Compound  Space group  Case  Theory  Result  expt.
Cs2PtC2  P-3m1, No. 164  -  PET-OMAD-S (machine-learned potential)  elastic stiffness coefficient c44 3.27 GPa; νH 0.330  -
Li2PtIn  F-43m, No. 216  -  PBEsol  elastic stiffness coefficient c44 48.64 GPa; νH 0.366  -
MgZnTe2  P3m1, No. 156  -  PET-OMAD-S (machine-learned potential)  elastic stiffness coefficient c44 12.82 GPa; νH 0.332; longitudinal wave velocity of the polycrystalline aggregate 3.626 km/s; vt (polycrystal) 1.817 km/s; ΘD (elastic) 194.0 K  -
NaCl-type CsF  -  at 1 GPa  PBEsol  elastic stiffness coefficient c44 7.12 GPa; νH 0.334; longitudinal wave velocity of the polycrystalline aggregate 3.073 km/s; vt (polycrystal) 1.533 km/s; ΘD (elastic) 173.9 K  CsF (Fm-3m) at ambient pressure: Debye temperature = 245 K; CsF (NaCl structure, Fm-3m) at ambient pressure: Poisson's ratio = 0.323 (polycrystal, 298 K, Voigt-Reuss-Hill average of single-crystal constants, from single-crystal elastic constants); CsF (rocksalt, Fm-3m) at ambient pressure: C44 = 8 GPa (298 K, room-temperature data)
LiPtGa2  Fm-3m, No. 225  -  PBEsol  elastic stiffness coefficient c44 71.96 GPa; νH 0.359  -
LiCu2Ge  Fm-3m, No. 225  -  PBEsol  elastic stiffness coefficient c44 89.83 GPa; νH 0.308  -
SrGaSiH  P3m1, No. 156  -  PET-OMAD-S (machine-learned potential)  elastic stiffness coefficient c44 40.98 GPa; highest Gamma-point phonon wavenumber of the calculated cell 1092 cm⁻¹; νH 0.203; longitudinal wave velocity of the polycrystalline aggregate 4.915 km/s; vt (polycrystal) 2.999 km/s; ΘD (elastic) 376.0 K  -
TiAg2Al  P4mm, No. 99  -  PET-OMAD-S (machine-learned potential)  elastic stiffness coefficient c44 65.14 GPa; νH 0.329; longitudinal wave velocity of the polycrystalline aggregate 4.760 km/s; vt (polycrystal) 2.405 km/s; ΘD (elastic) 317.9 K  -
Ti2VC3  I4/mmm  -  PET-MAD-S 1.6 (machine-learned potential)  elastic stiffness coefficient c44 150.6 GPa; νH 0.210; longitudinal wave velocity of the polycrystalline aggregate 9.537 km/s; vt (polycrystal) 5.777 km/s; ΘD (elastic) 887.2 K  -
face-centered cubic Ir  -  -  PBEsol  elastic stiffness coefficient c44 285.8 GPa; isotropically averaged Drude plasma energy 10.75 eV; product of resistivity and electron mean free path, averaged over directions 3.671 10⁻¹⁶ Ω m²; νH 0.238; longitudinal wave velocity of the polycrystalline aggregate 5.609 km/s; vt (polycrystal) 3.290 km/s  C44 = 262 GPa (fcc), Poisson's ratio = 0.26 (fcc, 298 K, annealed), longitudinal speed of sound = 5.444 km/s (298 K, quasi-isotropic), transverse speed of sound = 3050 m/s, or 3.05 km/s (fcc); Ir (Fm-3m): product of resistivity and mean free path = 3.8 10⁻¹⁶ Ω m² (film, 295 K, by Fuchs' model, Fuchs-Sondheimer fit of resistivity against thickness)
wurtzite InN  -  (0001)-plane biaxial strain: +3%  PBEsol  elastic stiffness coefficient c44 52.66 GPa; strain energy 19.83 meV atom⁻¹; half-trace of the in-plane stress tensor (compression negative) 6.827 GPa; νH 0.294; longitudinal wave velocity of the polycrystalline aggregate 5.248 km/s; vt (polycrystal) 2.833 km/s  InN (P63mc): C44 = 55 GPa (film, grazing-incidence inelastic x-ray scattering)
TiSiC2  R3m, No. 160  -  MACE-MPA-0 (machine-learned potential)  elastic stiffness coefficient c44 57.37 GPa; νH 0.333; longitudinal wave velocity of the polycrystalline aggregate 8.214 km/s; vt (polycrystal) 4.106 km/s; ΘD (elastic) 602.7 K  -
Ti2NbC2N  I4mm, No. 107  -  PET-OMat-S (machine-learned potential)  elastic stiffness coefficient c44 142.7 GPa; νH 0.242; longitudinal wave velocity of the polycrystalline aggregate 9.034 km/s; vt (polycrystal) 5.272 km/s; ΘD (elastic) 795.3 K  -
half-Heusler HfPtGe  F-43m  -  LDA  elastic stiffness coefficient c44 84.93 GPa; νH 0.328; longitudinal wave velocity of the polycrystalline aggregate 4.463 km/s; vt (polycrystal) 2.260 km/s; ΘD (elastic) 284.5 K  -
Al2PAs  R3m, No. 160  -  PET-OMAD-S (machine-learned potential)  elastic stiffness coefficient c44 33.96 GPa; νH 0.282; empirical-model Hv 5.844 GPa; longitudinal wave velocity of the polycrystalline aggregate 6.442 km/s; vt (polycrystal) 3.552 km/s; ΘD (elastic) 422.9 K  -
MgAlSi  P4/nmm  -  PET-OMAD-S (machine-learned potential)  elastic stiffness coefficient c44 11.65 GPa; νH 0.356; longitudinal wave velocity of the polycrystalline aggregate 5.906 km/s; vt (polycrystal) 2.795 km/s; ΘD (elastic) 358.7 K  -
TaVWC2  R3m  -  PET-OMat-S (machine-learned potential)  elastic stiffness coefficient c44 132.4 GPa; νH 0.282; longitudinal wave velocity of the polycrystalline aggregate 5.990 km/s; vt (polycrystal) 3.302 km/s; ΘD (elastic) 484.0 K  -
W3Mo  P4/mmm, No. 123  -  CHGNet 0.3.0 (machine-learned potential)  elastic stiffness coefficient c44 64.43 GPa; νH 0.412; longitudinal wave velocity of the polycrystalline aggregate 4.816 km/s; vt (polycrystal) 1.860 km/s; ΘD (elastic) 248.5 K  -
Lu2InN3  P-3m1, No. 164  -  PET-MAD-S 1.6 (machine-learned potential)  elastic stiffness coefficient c44 88.51 GPa; νH 0.239; longitudinal wave velocity of the polycrystalline aggregate 5.459 km/s; vt (polycrystal) 3.198 km/s; ΘD (elastic) 449.8 K  -
D022 TaAl3  -  -  PET-OMAD-S (machine-learned potential)  elastic stiffness coefficient c44 87.23 GPa; νH 0.224; longitudinal wave velocity of the polycrystalline aggregate 5.777 km/s; vt (polycrystal) 3.444 km/s; ΘD (elastic) 454.4 K  -
TiMo3  P4/mmm, No. 123  -  EAM (force field)  elastic stiffness coefficient c44 106.4 GPa; νH 0.295; longitudinal wave velocity of the polycrystalline aggregate 6.391 km/s; vt (polycrystal) 3.447 km/s; ΘD (elastic) 455.1 K  -
Cd2STe  P3m1, No. 156  -  PET-OMAD-S (machine-learned potential)  elastic stiffness coefficient c44 8.75 GPa; νH 0.384; longitudinal wave velocity of the polycrystalline aggregate 3.408 km/s; vt (polycrystal) 1.478 km/s; ΘD (elastic) 161.4 K  -
zircon-type LuVO4  I41/amd  -  PET-OMAD-S (machine-learned potential)  elastic stiffness coefficient c44 29.58 GPa; νH 0.309; longitudinal wave velocity of the polycrystalline aggregate 5.319 km/s; vt (polycrystal) 2.794 km/s; ΘD (elastic) 396.8 K  -
Na2Te  Fm-3m, No. 225  -  PBEsol  elastic stiffness coefficient c44 12.25 GPa; νH 0.260; longitudinal wave velocity of the polycrystalline aggregate 3.434 km/s; vt (polycrystal) 1.957 km/s; ΘD (elastic) 204.3 K  -